1. I6LuNa3 (C2, #5): r2SCAN+rVV10 ρ_calc 4.53 g/cc, signed distance to the hull of all other phases (positive above) 12 meV per atom, E_coh 3.16 eV atom⁻¹
2. CuIn2 (Fm-3m), wavelength: 633, thickness: 10: r²SCAN CIELAB chroma 5, flat-surface solar absorptance 21 %, daylight transmittance at a film thickness of 10 nm 10 %, spectral bandwidth of optical hyperbolicity 0.00 eV, difference in %R between polarizations (λ = 633 nm) 0 points
3. cubic Laves phase LuCo2 (Fd-3m): a learned potential, quasi-harmonic to first order, on a structure that the potential relaxed and DFT didn't linear thermal expansion coefficient αc at 300 K calculated with a machine learning interatomic potential 12.0 ×10⁻⁶ K⁻¹
4. Ni4PrSn2 (I4/mcm, #140): r2SCAN, at 300 K with vibrations V(300 K) from r2SCAN with phonon contributions 16.77 Å³ per atom
5. In3S2TeTl3 (P31m, #157): r²SCAN cell volume per atom 29.7 Å³ per atom
6. MoTcRh2 (I-4m2): PBEsol with the coupling to phonons γ 17.64 mJ/(mol K²)
7. Be4BrF6I (Cm, #8): r²SCAN ρ_calc 2.85 g/cc, signed distance to the hull of all other phases (positive above) 28 meV per atom, E_coh 4.75 eV atom⁻¹
8. Nb3P2Te2 (R-3m, #166): r2SCAN+rVV10 net magnetic moment μ 0.00 Bohr magnetons per atom
9. Ba3I8Ra5Te8 (Cm, #8): r²SCAN net magnetic moment μ 0.00 Bohr magnetons per atom
10. Nb6ZnZr (Pmmm, #47): r²SCAN cell volume per atom 18.1 Å³ per atom
11. AlBe2C2Li (R3m, #160): r²SCAN net magnetic moment μ 0.00 Bohr magnetons per atom
12. NaSb (Cmcm, #63): r2SCAN+rVV10 ρ_calc 4.07 g/cc, signed distance to the hull of all other phases (positive above) 47 meV per atom, E_coh 2.35 eV atom⁻¹, total density of states (TDOS) at EF 0.23 per eV per atom [measured: NaSb (P21/c): density 4.03 g/cm³ (X-ray)]
13. ZrCuSiAs-type AsLaOZn: r²SCAN electron band mass 0.26 mₑ
14. Ruddlesden-Popper O4Sr2Ti: r²SCAN ρ_calc 5.01 g/cc, signed distance to the hull of all other phases (positive above) -11 meV per atom, E_coh 6.15 eV atom⁻¹ [measured: density 4.7 g/cm³]
15. Bi2GeI2 (R-3m): rev-vdW-DF2 ρ_calc 6.70 g/cc, signed distance to the hull of all other phases (positive above) 78 meV per atom, total density of states (TDOS) at EF 0.00 per eV per atom
16. AlInS3 (P6_1, #169): r2SCAN+rVV10 cell volume per atom 23.2 Å³ per atom
17. AgAl2AsSe2 (I-4m2, #119), temperature: 300, carriers: holes, doping: 19: r²SCAN hole deformation potential 2.1 eV, ε∞ used in AMSET 6.7
18. BaI6Sn2 (P-31m, #162): DD-r2SCANH with spin-orbit coupling excess of the smallest direct bandgap over the fundamental bandgap at the DD-r2SCANH level 0.00 eV
19. HOY (P4/nmm, #129): r²SCAN formation energy from the elements -2.49 eV atom⁻¹
20. Cl13Li4Na3Zn3 (P6_3, #173): r²SCAN formation energy from the elements -1.79 eV atom⁻¹
21. CaNPt (P4_2/mmc, #131): r2SCAN+rVV10, for the best-conducting or the mean polarisation lowest plasmon resonance energy (max-conductivity or avg. polarization) 13.09 eV
22. BKO5U (P1, #1): r2SCAN+rVV10 net magnetic moment μ 0.00 Bohr magnetons per atom
23. CaNi2Si2 (I4/mmm): r²SCAN resistivity ρ at 300 K 13.2 micro-ohm cm
24. BrOSc (Pmmn, #59): r2SCAN, averaged at 300 K avg. mh* 1.69 mₑ
25. Sb(TeO3)Br (P3m1): HSE06 calculated Eg^dir 3.01 eV, calculated band gap in the presence of spin-orbit coupling 2.84 eV
26. Tl2CdSiTe4 (I-42m): r2SCAN+rVV10 ρ_calc 6.99 g/cc, signed distance to the hull of all other phases (positive above) -20 meV per atom, E_coh 2.96 eV atom⁻¹ [measured: density 7.075 g/cm³ (tetragonal, X-ray density)]
27. AlHoLaLi (F-43m, #216): r²SCAN (remark: 4f moments left out) net magnetic moment μ 0.00 Bohr magnetons per atom
28. stannite Cu2HgSe4Sn: HSE06 net magnetic moment μ 0.00 Bohr magnetons per atom
29. NiPdZn2 (I4/mmm, #139): GGA-PBEsol net magnetic moment μ 0.00 Bohr magnetons per atom
30. O4PTl3 (P6_3, #173): r²SCAN calculated E_gap 2.97 eV
31. hexagonal Cl3La (P6_3/m, #176): r2SCAN+rVV10 net magnetic moment μ 0.00 Bohr magnetons per atom
32. Al3Pt5 (Pbam, #55): r²SCAN formation energy from the elements -0.96 eV atom⁻¹ [measured: formation enthalpy -704 kJ/mol (quoted from the de Boer and Pretorius compilations)]